First-principles data

1. TiTaAlC (P-6m2): r²SCAN average volume per atom 14 Å3/atom
2. Sr2NbZrO6 (P4/mmm): MACE-MPA-0 (machine-learned potential) average volume per atom 14 Å3/atom
3. CdHgTe2 (P3m1): PET-MAD-S 1.6 (machine-learned potential) average volume per atom 35 Å3/atom
4. SnSi4Ge5 (Cm), +0.75% [010] uniaxial strain: PBEsol average volume per atom 23 Å3/atom
5. LaBiAl2O6 (I-42m): SevenNet-l3i5 (machine-learned potential) average volume per atom 11 Å3/atom
6. Li2AuSb (F-43m): LAK average volume per atom 18 Å3/atom [experimental value: volume = 16.71 Å³/atom (diffraction)]
7. beta-quartz GeO2 (P6_222): PBE+D3(BJ) average volume per atom 17 Å3/atom [experimental value: GeO2 (P42/mnm): volume = 9.20 Å³/atom (diffraction)]
8. YSbSe4 (Cmc2_1), external pressure of 1.5 GPa: PBE average volume per atom 27 Å3/atom